DFT results

Q: What does r2SCAN give for cubic TaAgCo4 in F-43m (remark: doubtful)?
A: The lowest optical phonon frequency at Γ (imaginary shown as negative) is -76.41 1/cm.

Task: estimate the PBEsol result for tetragonal ordered BeCd0.5Hg0.5Se2 in I-4.
Answer: formation energy from the elements -0.57 eV/atom

Q: What does BEEF-vdW give for MgAs3P in Pc?
A: The volume is 23.3 Å3/atom.

Q: What does PET-OMat-S (machine-learned potential) give for orthorhombic Ta2FeCoCu4 in Cmmm (remark: without LO-TO splitting)?
A: The highest-frequency Γ mode without LO–TO splitting is 252 1/cm.

Q: What does r2SCAN give for orthorhombic WRh in Pmma ((010) biaxial strain, ε = +1.2%)?
A: The longest center-to-vertex distance in the Rh coordination polyhedron is 2.809 Å and the strain along the (010) plane normal is -0.610 %.

Q: What does r2SCAN give for AlB2As3 in I-4m2 (at 2.5 GPa)?
A: The lattice constant a is 3.533 Å, the c lattice constant is 15.57 Å, the D_calc is 4.671 g cm⁻³, the mean nearest-neighbour distance is 2.154 Å, the shortest Al–neighbor distance in the first coordination shell is 2.370 Å and the longest center-to-vertex distance in the Al coordination polyhedron is 2.370 Å.

Task: estimate the PBEsol result for orthorhombic AsInO3 in Pna2_1.
Answer: bulk modulus K 98 GPa

Q: What does PBEsol give for cubic Ac4SeS3Cl4 in P-43m?
A: The Voigt–Reuss–Hill shear modulus is 22.47 GPa, the Young's modulus (Voigt–Reuss–Hill average) is 59.83 GPa, the highest Γ-point phonon frequency of the simulation cell is 247.8 1/cm, the mixing enthalpy with respect to F-43m AcSCl and F-43m AcSeCl is 2.351 meV atom⁻¹, the isotropic Poisson ratio (VRH) is 0.331 and the polycrystalline P-wave velocity is 3.876 km s⁻¹.

Task: estimate the PET-OMat-S (machine-learned potential) result for InGa2P3 in C2221.
Answer: formation energy from the elements -0.34 eV/atom

Q: What does r2SCAN+D4 give for monoclinic CaBi2S4 in C2/m?
A: The mh* (harmonic average over directions) is 0.818 mₑ.

Q: What does r2SCAN give for cubic WO2 in Fm-3m?
A: The volume is 9.9 Å3/atom.
When WO2 (P21/c) is measured, the volume is 11.09 Å³/atom (diffraction).

Q: What does r2SCAN give for orthorhombic ordered Ba0.5Sr0.5Mg2Cu2 in Cmmm?
A: The formation energy from the elements is -0.02 eV/atom.